| formula | space group | case | lab value | functional | remark | result |
|---|---|---|---|---|---|---|
| L12 NiPt3 | - | - | - | MN15-L | doubtful: the run may have ended in a false, metastable or unconverged electronic or spin state | net magnetic moment μ 0.00 μ_B/atom |
| ordered CaInI2.5Cl0.5 | Amm2, no. 38 | - | - | r2SCAN | doubtful | effective mass of electrons 1.60 m_e |
| Pt2AuAl | P4/mmm | on the lattice of Pt2CuAl | - | r2SCAN | - | softest optical mode frequency at q = 0 (negative if unstable) 97.52 cm^-1 |
| Ba2InAuAs2 | P-6m2 | on the lattice of Ba2AgAuAs2 | - | HSE06 | - | electronic DOS in a window of about ±0.2 eV centered on the Fermi energy 0.462 states/eV per atom |
| ZrTaRu2 | P4/mmm, no. 123 | - | - | PBEsol | - | cell volume per atom 16.2 Å³ per atom |
| YGa2 | Cmcm, no. 63 | on the lattice of ScGa2 | - | PBEsol | - | mean nearest-neighbour (NN) spacing 2.776 Å; Y-site bond length averaged over the 12 nearest neighbours 2.964 Å |
| WRh3 | I4/mmm, no. 139 | at 5 GPa | WRh3 (P63/mmc) at ambient pressure: volume = 14.00 Å³/atom (diffraction) | HSE06 | - | cell volume per atom 13.7 Å³ per atom |
| YMoN3 | Ama2, no. 40 | - | - | M11-L | - | mh* (harmonic average over directions) 0.870 m_e |
| CdBeSe2 | I-42d, no. 122 | - | - | PBEsol | - | bulk modulus 64 GPa |
| Ti3Nb3Si4 | Amm2, no. 38 | - | - | PBEsol | - | cell volume per atom 15.2 Å³ per atom |
| Ba2HfZrN4 | I-4 | - | - | LDA | doubtful: it includes the strain energy of another functional's geometry | excess enthalpy over a mechanical mixture of I-42d BaZrN2 and I-42d BaHfN2 0.478 meV atom⁻¹ |
| Hf2NbRh6Zn3 | Immm, no. 71 | -1.5% uniaxial strain along [010] | - | MACE-MPA-0 (machine-learned potential) | - | cell volume per atom 15.2 Å³ per atom |
| Sc6TeSe12 | R-3, no. 148 | - | - | SevenNet-0 (machine-learned potential) | - | formation energy -1.27 eV per atom |
| CaCu2SiS4 | I-42m | - | - | r2SCANh | - | calculated Eg (direct) 3.071 eV |
| Fr2ZnH4 | I4/mmm, no. 139 | - | - | r2SCAN | - | cell volume per atom 19.6 Å³ per atom |
| Hf3V2CN4 | P3m1, no. 156 | on the lattice of Nb3V2CN4 | - | PBEsol | doubtful | net magnetic moment μ 0.05 μ_B/atom |
| IrCo2Al3 | Cmmm, no. 65 | - | - | PBEsol | - | electronic DOS in a window of about ±0.2 eV centered on the Fermi energy 0.433 states/eV per atom; Hill shear modulus 121.4 GPa; Young's modulus (Voigt–Reuss–Hill average) 305.5 GPa; ħω_p (directional average) 3.939 eV; product of resistivity and electron mean free path, averaged over directions 17.94 10⁻¹⁶ Ω m²; Hill-averaged Poisson ratio 0.258 |
| Cs4H3Br | Pmmm, no. 47 | - | - | vdW-DF3-opt2 | - | cell volume per atom 36.4 Å³ per atom |
| rubidium iodate (RbIO3) | Pmn2_1, no. 31 | - | - | HSE06+BSE | - | real part of the complex refractive index at 589 nm with excitonic effects 1.974 |
| Ba2AlO3Br | P4/nmm, no. 129 | - | - | MACE-MPA-0+D3(BJ) (machine-learned potential) | - | formation energy -2.87 eV per atom |
| KGeP | R3m | - | - | r2SCAN | - | effective mass of electrons 0.32 m_e |
| Al3Ni2 | Immm | +2% biaxial strain in the (100) plane, other dimensions held | - | HSE06 | doubtful: it relaxed to a cell whose proportions differ from the given one's by over 8% | electronic DOS in a window of about ±0.2 eV centered on the Fermi energy 0.292 states/eV per atom; strain energy per atom 9.516 meV atom⁻¹; ⟨σ∥⟩ (tension positive) 5.448 GPa |
| Cd6SeS5 | P-62m | - | - | LDA | - | calculated Eg (direct) 0.602 eV |
| cubic boron arsenide | - | at 12 GPa | BAs (zincblende, F-43m) at ambient pressure: band gap = 1.82 eV | HSE06 | - | calculated electronic band gap 1.78 eV |
| Sr2AsCl | R-3m, no. 166 | - | - | vdW-DF2 | - | calculated electronic band gap 0.94 eV |
| Ba3Lu4O9 | R32, no. 155 | +2% biaxial strain in the (0001) plane | - | r2SCAN | - | length of lattice vector a 6.119 Å; cell length c 24.66 Å; density 7.823 g/cm^3; mean nearest-neighbour (NN) spacing 2.288 Å; min. Ba–1NN distance 2.751 Å; maximum distance from Ba to its first-shell neighbors 2.866 Å |
| C3Si5 | I-42m | - | - | HISS | - | calculated electronic band gap 1.27 eV |
| Ca6SeS5 | P-62m, no. 189 | - | - | PBEsol | - | second-order elastic constant C13 26.17 GPa; second-order elastic constant C33 139.0 GPa; second-order elastic constant C44 37.08 GPa; Hill-averaged Poisson ratio 0.237; vL (polycrystal) 6.160 km/s; shear sound speed (polycrystalline) 3.618 km/s |
| Cs2TlInO4 | P2/m, no. 10 | - | - | r2SCAN | - | static εr 15.0 |
| KZrF5 | Immm, no. 71 | -1% biaxial strain in the (001) plane | - | DD-r2SCANH | - | calculated electronic band gap 12.81 eV |
| NiPt2 | I4/mmm | - | - | PBEsol | - | electronic DOS in a window of about ±0.2 eV centered on the Fermi energy 1.506 states/eV per atom; mean Fermi velocity ⟨vF⟩ 3.477 10⁵ m/s; spin polarization near EF -36.61 %; maximum atom-resolved spin moment 0.796 μB |
| W2Ru2CuAl3 | P4mm, no. 99 | - | - | HSE06 | - | electronic DOS in a window of about ±0.2 eV centered on the Fermi energy 0.521 states/eV per atom |